Calculated properties

formula & space group & case & functional & remark & result & experiment \\
\hline
trigonal GaAlSb2 & P3m1 & - & PBEsol & - & elastic constant C44 23.01 GPa; Poisson's ratio (Hill average) 0.266; Vickers hardness (empirical estimate) 4.399 GPa; longitudinal speed of sound in a polycrystal 4.330 km/s; transverse speed of sound in a polycrystal 2.444 km/s; elastic Debye temperature 263.6 K & Al0.5Ga0.5Sb (alloy, F-43m): Knoop hardness = 335 kgf/mm² (polycrystal) \\
CaTi2O5 & Pmmn & at 15 GPa & HSE06 & - & calculated band gap 3.46 eV & - \\
tetragonal CoRhAl2 & P4/mmm & - & PET-OMat-S (machine-learned potential) & - & lowest optical phonon at the zone centre (negative if imaginary) 163.8 cm⁻¹ & - \\
monoclinic InGaAlP3 & Cm & uniaxial [010] strain of -1.5% & r2SCAN & - & calculated smallest direct gap 1.911 eV & - \\
cubic NaAg2 & Fd-3m & at p = 2.5 GPa & PBEsol & - & volume 19.4 Å³/atom & NaAg2 (Fd-3m) at ambient pressure: volume = 20.72 Å³/atom (diffraction) \\
hexagonal Sc3NSe3 & P-62m & uniaxial [11-20] strain of +3% & PBEsol & - & lattice constant a 6.635 Å; lattice constant c 3.546 Å; density 4.646 g/cm³; mean distance to the nearest neighbour 2.317 Å; shortest distance from N to its first shell of neighbours 1.918 Å; longest distance from N to its first shell of neighbours 1.928 Å & - \\
cubic Pt4In5Ga3 & P-43m & - & AM05 & - & calculated band gap 0.00 eV & - \\
WMoS4 & - & free-standing 2D crystal & HSEsol & - & ionization energy 6.32 eV & - \\
AlIn2GaAs2Bi2 & Pmm2 & on the lattice of AlIn2GaAs2Sb2 & LDA & doubtful & density of states within about 0.2 eV of the Fermi level 0.021 states/eV per atom & - \\
cubic BaBrI & F-43m & at p = 8 GPa & rVV10 & - & lowest optical phonon at the zone centre (negative if imaginary) 125.7 cm⁻¹ & - \\
tetragonal GaPSe4 & I-4 & (001) in-plane biaxial strain of -2.4% & PBE & - & static permittivity 10.5 & - \\
hexagonal BaAu5 & P6/mmm & uniaxial [1-100] strain of +1.5% & PET-OMAD-S (machine-learned potential) & - & volume 21.5 Å³/atom & unstrained BaAu5 (P6/mmm): volume = 21.23 Å³/atom (diffraction) \\